{"formula": "Ga2C", "sg": "P63/mmc", "xc": "SevenNet-0 (machine-learned potential)", "formation energy [eV per atom]": 0.4}
{"formula": "ZrSiO4", "sg": "P63mc", "xc": "MACE-MPA-0 (machine-learned potential)", "volume [Å³ per atom]": 24, "experimental value": "ZrSiO4 (I41/amd): volume = 10.93 Å³/atom (diffraction)"}
{"formula": "MnSb2", "sg": "I4/mcm", "xc": "DFT-LDA", "remark": "without LO-TO splitting", "highest zone-center phonon frequency [cm⁻¹]": 199}
{"formula": "ZnCd3O2S2", "sg": "C2", "xc": "HSE", "volume [Å³ per atom]": 19}
{"formula": "K2ZrF6", "sg": "P-31m", "xc": "GW (G0W0@r²SCAN)", "computed band gap [eV]": 11.2}
{"formula": "Pb2HgS3", "sg": "Cmcm", "xc": "r²SCAN", "remark": "doubtful: the gap is so narrow that the bands may be inverted", "hole mass (harmonic mean over directions) [m_e]": 0.466}
{"formula": "HfZr2Se3Te3", "sg": "P3m1", "xc": "HSE06+D3(BJ)", "formation energy [eV per atom]": -1.3}
{"formula": "Sc2MnFeAu8", "sg": "I4/mmm", "xc": "v2-sregTM", "density of states within about 0.4 eV of the Fermi level [states/eV per atom]": 0.491, "spin polarisation near the Fermi level [%]": -24.49, "largest spin moment on one atom [μB]": 4.021}
{"formula": "AcCuF6", "sg": "C2/m", "case": "under an applied pressure of 2.5 GPa", "xc": "GGA-PBEsol", "volume [Å³ per atom]": 12}
{"formula": "RbNa2Sc3S6", "sg": "Cm", "xc": "HSE12", "lowest optical phonon at the zone centre (negative if imaginary) [cm⁻¹]": 88.79}
{"formula": "Mg3Hf4Zr2", "sg": "P-1", "case": "under an applied pressure of 1 GPa", "xc": "GGA-PBEsol", "lowest optical phonon at the zone centre (negative if imaginary) [cm⁻¹]": 79.28}
{"formula": "W2IrPt", "sg": "Pmm2", "xc": "PET-OMat-S (machine-learned potential)", "shear modulus (Hill average) [GPa]": 160.1, "Young's modulus (Hill average) [GPa]": 407.2, "Poisson's ratio (Hill average)": 0.271, "longitudinal speed of sound in a polycrystal [km/s]": 5.000, "transverse speed of sound in a polycrystal [km/s]": 2.800, "elastic Debye temperature [K]": 373.4}
{"formula": "Cs2SiS3", "sg": "C2/m", "case": "under uniaxial strain of -0.75% in the [010] direction", "xc": "r²SCAN", "lowest optical phonon at the zone centre (negative if imaginary) [cm⁻¹]": 29.53, "mean electronic relative permittivity": 3.280, "long-wavelength refractive index (mean over directions)": 1.811}
{"formula": "ZnZrBi", "sg": "P4/nmm", "xc": "HSE", "density of states within about 0.4 eV of the Fermi level [states/eV per atom]": 0.387}
{"formula": "La2ZnO2", "sg": "I4/mmm", "xc": "SevenNet-l3i5 (machine-learned potential)", "lowest optical phonon at the zone centre (negative if imaginary) [cm⁻¹]": -48.11}
{"formula": "BaSrNi2Ru2Ge4", "sg": "C222", "xc": "MACE-MPA-0 (machine-learned potential)", "remark": "without LO-TO splitting", "highest zone-center phonon frequency [cm⁻¹]": 241}
{"formula": "RhCu", "sg": "P4mm", "xc": "vdW-DF", "density of states within about 0.2 eV of the Fermi level [states/eV per atom]": 1.320}
{"formula": "TaNbGe", "sg": "Fmmm", "case": "under uniaxial strain of -1% in the [001] direction", "xc": "HSE", "lowest optical phonon at the zone centre (negative if imaginary) [cm⁻¹]": 29.36}
{"formula": "La6As2SbBi3", "sg": "C2/m", "case": "under an applied pressure of 3 GPa", "xc": "HSE", "density of states within about 0.4 eV of the Fermi level [states/eV per atom]": 0.115}
{"formula": "Cs2Mn4Se3S", "sg": "Amm2", "xc": "optB86b-vdW", "remark": "not the ground state", "computed band gap [eV]": 0.0}
{"formula": "Sc4As3Se", "sg": "Pm-3m", "xc": "TPSS", "formation energy [eV per atom]": -1.6}
{"formula": "Al2Si2O7", "sg": "C2/m", "xc": "DD-r²SCANH", "computed smallest direct gap [eV]": 9.290}
{"formula": "Y4CuZn", "sg": "P4/mmm", "xc": "GGA-PBEsol", "volume [Å³ per atom]": 25}
{"formula": "Hf2TiMnAl3", "sg": "P6mm", "case": "+2% uniaxial strain along [11-20]", "xc": "GGA-PBEsol", "net magnetic moment [μB per atom]": 0.2}
{"formula": "InH3", "sg": "Immm", "xc": "DFT-LDA", "density of states within about 0.2 eV of the Fermi level [states/eV per atom]": 0.210, "mean Fermi velocity [10⁵ m/s]": 5.254}
{"formula": "AuInGa2", "sg": "P4/mmm", "case": "same cell size and shape as AuInSn2", "xc": "GGA-PBEsol", "remark": "doubtful", "mean Fermi velocity [10⁵ m/s]": 8.273}
{"formula": "CsKCaBrI3", "sg": "Imm2", "case": "same cell size and shape as CsRbCaBrI3", "xc": "HSE", "computed band gap [eV]": 4.7}
{"formula": "InSb2", "sg": "P-3m1", "xc": "HSE", "density of states within about 0.2 eV of the Fermi level [states/eV per atom]": 0.506, "mean Fermi velocity [10⁵ m/s]": 10.58}
{"formula": "Ti3C2Ge", "sg": "P63/mmc", "case": "-1.6% biaxial strain in the (0001) plane", "xc": "GGA-PBEsol", "density of states within about 0.4 eV of the Fermi level [states/eV per atom]": 0.313, "energy relative to the unstrained cell [meV/atom]": 8.387, "mean in-plane stress, positive in tension [GPa]": -7.047}
{"formula": "Sr2TeH2", "sg": "I4/mmm", "xc": "GGA-PBEsol", "static dielectric constant": 13}
{"formula": "FrFeF6", "sg": "R-3m", "xc": "GGA-PBEsol", "net magnetic moment [μB per atom]": 0.4}
{"formula": "In5PAs2Sb2", "sg": "Imm2", "xc": "SOGGA", "volume [Å³ per atom]": 30}